{"formula": "Ba2ZnMoO6", "sg": "Fm-3m", "xc": "MS-PBEl", "E_f [eV per atom]": -2.29}
{"formula": "orthorhombic Pt5Ti2Al7", "sg": "Cmmm, No. 65", "xc": "PET-OMat-S (machine-learned potential)", "incompressibility [GPa]": 160}
{"formula": "monoclinic K2In2S3Te", "sg": "C2, No. 5", "xc": "M06", "calculated energy gap [eV]": 3.24}
{"formula": "Cd2Al2SiGeO8F2", "sg": "C2", "case": "-2.4% uniaxial strain along [010]", "xc": "r2SCAN meta-GGA", "average volume per atom [Å3/atom]": 10.8}
{"formula": "triclinic C14H14Cl2HgN2O", "sg": "P-1, No. 2", "case": "3 GPa", "xc": "vdW-DF3-opt1", "me* [m_0]": 2.24}
{"formula": "triclinic Zn2HgTe3", "sg": "P1, No. 1", "case": "uniaxial strain ε = -2.4% along [001]", "xc": "r2SCANh", "calculated energy gap [eV]": 0.98}
{"formula": "fergusonite LuNbO4", "sg": "C2/c, No. 15", "case": "keeping the DyNbO4 lattice", "xc": "r2SCAN meta-GGA", "remark": "doubtful", "me* [m_0]": 1.87}
{"formula": "3R-TaSe2", "case": "2 GPa", "experiment": "TaSe2 (R3m) at ambient pressure: band gap = 0 eV (a metal, no gap)", "xc": "r2SCAN+D3(BJ)", "calculated energy gap [eV]": 0.00}
{"formula": "rhombohedral Al6MoO12", "sg": "R-3, No. 148", "xc": "PBEsol+DMFT", "maximum long-time d-shell magnetic moment in the paramagnetic phase [μ_B]": 0.000, "instantaneous d-shell moment (maximum over sites) [μ_B]": 1.539}
{"formula": "tetragonal Gd2CoAl4Si2", "sg": "I4/mmm, No. 139", "case": "under +4.5% shear between [110] and [001]", "xc": "PET-OMat-S (machine-learned potential)", "strain energy per atom [meV/atom]": 6.123, "τ [GPa]": 2.488}
{"formula": "tetragonal K4Mg4As2BiSb", "sg": "I4mm, No. 107", "xc": "r2SCANh", "calculated smallest valence-to-conduction band gap at the same k-point [eV]": 1.765}
{"formula": "tetragonal NaLiRaSnSe4", "sg": "I-4, No. 82", "xc": "HSE06 hybrid DFT", "E_f [eV per atom]": -1.28}
{"formula": "tetragonal HgPbS2", "sg": "P-4m2, No. 115", "xc": "r2SCAN+rVV10", "average volume per atom [Å3/atom]": 30.2}
{"formula": "TaNi7", "sg": "C2/m", "case": "spins ferromagnetic", "xc": "r2SCAN meta-GGA", "length of lattice vector a [Å]": 8.006, "lattice constant b [Å]": 3.535, "unit cell dimension c [Å]": 7.125, "calculated density [g/cm^3]": 10.88, "average nearest-neighbour interatomic distance [Å]": 2.466, "β (conventional cell) [°]": 116.3}
{"formula": "MnBO3", "sg": "R-3c", "xc": "r2SCAN meta-GGA", "calculated density [g/cm^3]": 4.209, "average nearest-neighbour interatomic distance [Å]": 1.510, "length of lattice vector a [Å]": 4.620, "unit cell dimension c [Å]": 14.57, "avg. NN distance at the Mn site (6 neighbors) [Å]": 2.029}
{"formula": "trigonal Zr3TiBi4", "sg": "P3m1, No. 156", "xc": "DFT (PBEsol)", "remark": "without LO-TO splitting", "maximum zone-center phonon frequency (no LO-TO splitting) [cm⁻¹]": 219}
{"formula": "hexagonal Zr3Ir2PdAl3", "sg": "P-62m, No. 189", "xc": "PET-OMat-S (machine-learned potential)", "average volume per atom [Å3/atom]": 17.7}
{"formula": "tetragonal DyCu2Ga2", "sg": "I4/mmm, No. 139", "xc": "r2SCAN meta-GGA", "magnetic moment per atom [μB/atom]": 1.01}
{"formula": "orthorhombic BaRhCoSnSi", "sg": "Imm2, No. 44", "xc": "r2SCAN meta-GGA", "electronic DOS in a window of about ±0.2 eV centered on the Fermi energy [states/eV per atom]": 0.315}
{"formula": "B19 MoRh", "sg": "Pmma", "case": "+2.4% uniaxial strain along [100]", "xc": "r2SCAN meta-GGA", "first-shell Mo bond distance (max.) [Å]": 2.793, "⟨ε⊥⟩ [%]": -0.605}
{"formula": "hexagonal Pd3Ir", "sg": "P63/mmc, No. 194", "xc": "PET-OMat-S (machine-learned potential)", "average volume per atom [Å3/atom]": 15.1}
{"formula": "tetragonal In3BSb4", "sg": "P4/mmm, No. 123", "xc": "MS-B86bl", "E_f [eV per atom]": 0.36}
{"formula": "Ba4Ta2O9", "sg": "P63/m", "case": "+1.2% uniaxial strain along [1-100]", "xc": "HSE06 hybrid DFT", "calculated smallest valence-to-conduction band gap at the same k-point [eV]": 5.597}
{"formula": "cubic VPd3", "sg": "Pm-3m, No. 221", "case": "uniaxial strain ε = +3% along [001]", "xc": "WC", "magnetic moment per atom [μB/atom]": 0.32}